Mo₂Si₃V (Amm2)
functional: r2SCAN+SOC
density of states within about 0.2 eV of the Fermi level: 0.515 states/eV per atom

CaGeTe₂ (C2/m)
functional: HSE06
theoretical band gap: 2.10 eV

Ag₂Ga₂Zn (P3̄m1)
functional: r2SCAN+D3(BJ)-ATM+SOC
density of states within about 0.2 eV of the Fermi level: 0.196 states/eV per atom

Ag2GaBTe3Se (P1)
functional: PBEsol
density: 6.240 g/cm³
mean distance to the nearest neighbour: 2.340 Å
lattice constant a: 5.982 Å
lattice constant b: 6.094 Å
lattice constant c: 6.932 Å
mean distance from Se to its nearest neighbour: 2.064 Å

BeS₂Zn (P3m1)
functional: MACE-MPA-0 (machine-learned potential)
energy of formation: -0.88 eV/atom

Zr3AgZn2 (P4mm)
functional: PBEsol
energy of formation: -0.18 eV/atom

ordered YTa₀.₅Nb₀.₅Si (P4̄m2)
functional: r2SCAN+D3(BJ)-ATM
energy of formation: -0.69 eV/atom

ordered Ca₂Ta₀.₅Nb₀.₅P₃ (C2)
functional: PBEsol
volume: 25.0 Å³/atom

B₈InTa₃ (P6/mmm)
functional: HSE06
theoretical band gap: 0.00 eV

CuMgScZn (F4̄3m)
functional: optPBE-vdW
lowest optical phonon at the zone centre (negative if imaginary): 108.7 cm⁻¹

monoclinic AlGaO₃
functional: r2SCAN
mean distance from Ga to its 4 nearest neighbours: 1.967 Å
mean distance from Al to its 4 nearest neighbours: 1.770 Å

AlCuNiZr (F4̄3m)
functional: HSE06
elastic constant C44: 64.09 GPa
Poisson's ratio (Hill average): 0.335
longitudinal speed of sound in a polycrystal: 5.668 km/s
transverse speed of sound in a polycrystal: 2.822 km/s
elastic Debye temperature: 386.4 K

B₂PdTi₂ (Cmmm)
functional: PBEsol
bulk modulus: 216 GPa

PbTe (P63/mmc), -1.6% uniaxial strain along [11-20]
functional: GFN1-xTB (tight binding)
volume: 30.0 Å³/atom
expt.: unstrained PbTe (Fm-3m): volume = 33.61 Å³/atom (298 K, diffraction)

orthorhombic CZSiS, -1.5% biaxial strain in the (001) plane
functional: r2SCAN
lattice constant a: 7.202 Å
lattice constant b: 6.314 Å
lattice constant c: 6.170 Å
density: 4.128 g/cm³
mean distance to the nearest neighbour: 2.188 Å
shortest distance from Cu to its first shell of neighbours: 2.259 Å
expt.: Cu2ZnSiS4 (Pmn21): a = 7.437, b = 6.4, c = 6.139 Å (single crystal, 296 K, single-crystal X-ray diffraction, on the paper's own axes); unstrained Cu2ZnSiS4 (orthorhombic, Pmn21): density = 3.94 g/cm³

F₆PbPt (R3̄)
functional: LDA+U
hole mass (harmonic mean over directions): 2.199 m_e

In₂NbTi₃ (P4/mmm), at 10 GPa
functional: HSE06
lowest optical phonon at the zone centre (negative if imaginary): 103.5 cm⁻¹

AuInPd2 (P4/mmm)
functional: rSCAN
density of states within about 0.2 eV of the Fermi level: 0.281 states/eV per atom

ZnTlAlSeTe3 (P1)
functional: r2SCAN
theoretical band gap: 0.57 eV

Pd2PtCu (P4/mmm)
functional: N12
elastic Debye temperature: 284.2 K

Fe4SbAs (Imma)
functional: PBEsol
volume: 13.9 Å³/atom

Au₅Mn (P6̄2m), +6.75% shear strain between [0001] and [1-100]
functional: PBEsol
remark: without LO-TO splitting
top optical phonon: 181 cm-1

ordered AlP₀.₅Sb₀.₅ (R3m)
functional: r2SCAN
theoretical band gap: 0.71 eV

AgCa₄Pd₄Zn (C2/m)
functional: PBEsol
energy of formation: -0.62 eV/atom

double perovskite barium indium tantalate
functional: evGW0@r2SCAN
theoretical smallest direct gap: 6.339 eV

Cu₂HgSSeSnTe₂ (P1)
functional: mBEEF
remark: doubtful: it includes the strain energy of another functional's geometry
energy of mixing from Cu2HgSnSe2Te2 and Cu2HgSnS2Te2 in the C2 structure: 0.324 meV/atom

disodium selenide (P3̄m1)
functional: r2SCAN
lowest optical phonon at the zone centre (negative if imaginary): 97.14 cm⁻¹

Cd₃S₂Se₄Zn₃ (P3m1)
functional: PBEsol
mean electron mass: 0.09 m_e

Ag₂LaMgZn₂ (P3̄m1)
functional: HISS
theoretical band gap: 0.00 eV

Mg₄RbSr (F4̄3m)
functional: LDA
volume: 31.0 Å³/atom

ordered Ga₀.₆Al₀.₄As₀.₂P₀.₈ (Imm2)
functional: HSE06
energy of formation: -0.58 eV/atom

ReS₂Te₂Zr (P3m1)
functional: rVV10
remark: without LO-TO splitting
top optical phonon: 334 cm-1